At the PET-OMat-S (machine-learned potential) level, La₂Ni₄InPb in P2/m, No. 10 (2/2 superlattice) shows an atomic volume of 20.0 Å³ per atom.
Experimentally, ScAlO3 (Pnma) has a volume of 9.30 Å³/atom (293 K, diffraction). At the MACE-MPA-0 (machine-learned potential) level, scandium aluminate in Pm3̄m, No. 221 shows an atomic volume of 9.6 Å³ per atom.
At the DFT-PBEsol level, TiIr₅ in Cmmm, No. 65 shows an atomic volume of 14.1 Å³ per atom.
In experiments on HgS (F-43m), the volume is 25.05 Å³/atom (diffraction). According to CHGNet 0.3.0 (machine-learned potential), beta-HgS in F-43m has an atomic volume of 27.0 Å³ per atom.
At the PET-OMAD-S (machine-learned potential) level, NbPd4 in I4/m shows an atomic volume of 14.9 Å³ per atom.
According to DFT-PBEsol, Zr₆CN in P312, No. 149 has an atomic volume of 18.1 Å³ per atom.
At the OFR2 level, ScTiCuAl₃ in P3m1, No. 156 (1/1 superlattice) shows an atomic volume of 16.2 Å³ per atom.
According to MACE-MPA-0 (machine-learned potential), GaBiAl₂O₆ in R3, No. 146 (2/2 superlattice) has an atomic volume of 10.5 Å³ per atom.
According to DFT-PBEsol, NaLiPbGeBr₆ in R3, No. 146 has an atomic volume of 29.2 Å³ per atom.
According to DFT-r2SCAN, WCr₅ in Cmmm, No. 65 has an atomic volume of 12.1 Å³ per atom.
At the MACE-MPA-0 (machine-learned potential) level, U₂CuAuSn₂ in P3̄m1, No. 164 (2/2 superlattice) shows an atomic volume of 21.2 Å³ per atom.
At the DFT-PBEsol level, Fe₃Co₃Pt₂ in P2₁/m, No. 11 (2/2 superlattice) shows an atomic volume of 12.0 Å³ per atom.
According to HISS, Cu2Al3 in P-3m1 has an atomic volume of 14.6 Å³ per atom.
According to PET-MAD-S 1.6 (machine-learned potential), ordered Sr₀.₅Ca₀.₅F₂ in P4/nmm, No. 129 (4/4 superlattice) has an atomic volume of 14.8 Å³ per atom.
According to DFT-PBEsol, Sr2SiGeO6 in Pmma (2 + 2 superlattice) has an atomic volume of 10.4 Å³ per atom.
At the DFT-PBEsol level, Rb₂Cu₂SSe in Amm2, No. 38 shows an atomic volume of 30.7 Å³ per atom.